{"compound": "Zr3Al", "space_group": "Pm-3m, No. 221", "method": "optB88-vdW", "atomic volume [A^3/atom]": 20.9, "measured": "volume = 21.18 Å³/atom (diffraction)"}
{"compound": "uvarovite (Ca3Cr2Si3O12)", "method": "SCAN", "remark": "in its own antiferromagnetic order", "magnetization M [μ_B/atom]": 0.00}
{"compound": "CrB-type YSi", "space_group": "Cmcm", "method": "PBEsol", "atomic volume [A^3/atom]": 21.1}
{"compound": "CaTiSiO5", "space_group": "C2/c", "method": "r2SCAN0", "lattice parameter a [Å]": 6.543, "cell parameter along the b axis [Å]": 8.651, "c lattice constant [Å]": 6.995, "interaxial angle β [degrees]": 113.81}
{"compound": "RbBiGeS4", "space_group": "P2_1/c, No. 14", "method": "PBE+D3", "lattice parameter a [Å]": 6.553, "cell parameter along the b axis [Å]": 6.739, "c lattice constant [Å]": 17.880, "interaxial angle β [degrees]": 108.58}
{"compound": "Lu5Si3", "space_group": "P6_3/mcm, No. 193", "method": "MACE-MPA-0 (a learned potential that was trained on PBE), at its own relaxed structure and not DFT's", "atomic volume [A^3/atom]": 22.8, "measured": "volume = 22.35 Å³/atom (diffraction)"}
{"compound": "ilmenite MgTiO3", "system": "at the r2SCAN geometry", "method": "r2SCAN with independent particles and HSE06's gap", "optical dielectric constant": 4.21}
{"compound": "LaCuOSe", "space_group": "P4/nmm", "method": "PBE0", "atomic volume [A^3/atom]": 18.2, "measured": "volume = 18.19 Å³/atom (diffraction)"}
{"compound": "FeB-type TiSi", "space_group": "Pnma, No. 62", "method": "PBE+D3", "lattice parameter a [Å]": 6.424, "cell parameter along the b axis [Å]": 3.603, "c lattice constant [Å]": 4.945, "measured": "a = 6.55, b = 3.64, c = 4.99 Å (published cell of synthetic TiSi, on the paper's own axes)"}
{"compound": "antifluorite Li2Se", "space_group": "Fm-3m", "method": "PBEsol", "formation energy from the elements [eV per atom]": -1.26, "measured": "formation enthalpy = -442.3 kJ/mol, or -1.528 eV/atom (calorimetry)"}
{"compound": "rock-salt LaSb", "space_group": "Fm-3m, No. 225", "method": "LDA", "theoretical bandgap [eV]": 0.00, "measured": "band gap = 0 eV (NaCl type, a metal, no gap)"}
{"compound": "scheelite-type KIO4", "method": "HSE06", "theoretical bandgap [eV]": 4.59}